Simulation summary

formula  symmetry  case  theory  remark  result  lab value
Na2HPO4  P2_1  under uniaxial strain of -0.5% in the [010] direction  PBEsol  -  energy relative to the unstrained cell 0.083 meV/atom; uniaxial stress, positive in tension -0.311 GPa  -
Li2MnCl4 (lithium manganese chloride)  Cmmm  in the Li2CoCl4 lattice  PBEsol  -  net magnetic moment 0.71 μB/atom  -
Sr2HfSnO6 (strontium hafnium tin oxide)  I4/m  -  MACE-MPA-0+D3(BJ) (machine-learned potential)  -  volume 13.5 Å³/atom  -
rutile SnO2  P4_2/mnm  +2% (001) biaxial strain  PBE+D3(BJ)  without LO-TO splitting  highest zone-center phonon frequency 673 cm-1  unstrained SnO2 (rutile, P42/mnm): highest zone-centre phonon = 782 cm⁻¹ (single crystal, B2g)
ScAgO3  P63cm  -  HSE06  -  calculated smallest direct gap 0.416 eV  -
ordered MoS1.5Se0.5  P3m1  +3% (0001) biaxial strain  LAK  -  calculated band gap 0.32 eV  MoS1.5Se0.5 (alloy, P63/mmc): optical gap = 1.79 eV (1 layer, photoluminescence)
Na2TaNbO6 (sodium tantalum niobium oxide)  P4mm  -  B3LYP  -  calculated smallest direct gap 4.127 eV  -
TaW3Mo2N6  P3m1  -  LDA  -  density of states within about 0.4 eV of the Fermi level 0.505 states/eV per atom  -
Ni2PdSn intermetallic  F-43m  -  MACE-MPA-0 (machine-learned potential)  -  elastic constant C11 135.3 GPa; elastic constant C12 161.8 GPa; elastic constant C44 66.59 GPa  -
BaSrTiPbO6  Pmm2  +0.8% (001) biaxial strain  r2SCAN  -  volume 14.2 Å³/atom  -
CuSnF6 (copper tin fluoride)  R-3  -  PBEsol  -  density of states within about 0.2 eV of the Fermi level 0.509 states/eV per atom; spin polarisation near the Fermi level -100 %; largest spin moment on one atom 0.768 μB  -
ordered Mo0.5W0.5Co2  P-6m2  -  PBEsol  doubtful: the average over energy may be far from the value at the Fermi level itself, and can even change the other way  density of states within about 0.4 eV of the Fermi level 1.486 states/eV per atom  -